Computed values

MACE-MPA-0 (machine-learned potential) gives LiInSeTe [P3m1, no. 156] a volume of 24.7 Å³/atom.

GGA-PBE gives CePbAl2O6 [R32] (-3.6% biaxial strain in the (0001) plane) a volume of 10.5 Å³/atom.

r2SCAN meta-GGA predicts that lead zirconium tin oxide (Pb₂ZrSnO₆) [P4mm, no. 99] has a volume of 14.2 Å³/atom.

GGA-PBEsol predicts that O3-NaCrO2 [R-3m] (remark: not the ground state) has a volume of 10.2 Å³/atom.

GGA-PBEsol predicts that lithium aluminum hafnium oxide (LiAlHf₂O₆) [P4/mmm, no. 123] has a volume of 12.8 Å³/atom.

GGA-PBEsol predicts that ZrNb₂CN₂ [I4/mmm, no. 139] (+3% biaxial strain in the (110) plane) has a volume of 11.7 Å³/atom.

In experiments on unstrained AlCu (C2/m), the volume is 14.03 Å³/atom (diffraction). EAM (force field) predicts that AlCu [R-3m] (+1% biaxial strain in the (10-10) plane) has a volume of 13.5 Å³/atom.

r2SCAN meta-GGA predicts that niobium titanium tungsten oxide (Nb₂TiWO₈) [Cm, no. 8] (+0.75% uniaxial strain along [001]) has a volume of 12.7 Å³/atom.

Measurements on AlTaO4 (C2/m) find a volume of 11.73 Å³/atom (diffraction). MACE-MPA-0+D3(BJ) (machine-learned potential) gives AlTaO₄ (aluminium tantalate) [I4₁md, no. 109] a volume of 10.5 Å³/atom.

r2SCAN meta-GGA gives ordered Ge₀.₇₅Si₀.₂₅O₂ [Cmmm, no. 65] (+0.5% biaxial strain in the (001) plane) a volume of 9.0 Å³/atom.

PET-OMat-S+D3(BJ) (machine-learned potential) predicts that In2Ga6Se5S3 [P3m1] has a volume of 24.5 Å³/atom.

As measured, CdSe (P63mc) has a volume of 28.05 Å³/atom (diffraction). GGA-PBEsol gives wurtzite cadmium selenide [P6₃mc, no. 186] a volume of 28.4 Å³/atom.

GGA-PBE gives Pb₅C₄Ge [R3m, no. 160] a volume of 22.3 Å³/atom.

GGA-PBEsol predicts that zirconium tantalum silicide (ZrTaSi₂) [Pm, no. 6] has a volume of 16.1 Å³/atom.

revTPSS predicts that B2 CoAl [Pm-3m] (at 10 GPa) has a volume of 10.7 Å³/atom.

r2SCAN+D3(BJ) gives HfNbCN [R3m, no. 160] a volume of 11.4 Å³/atom.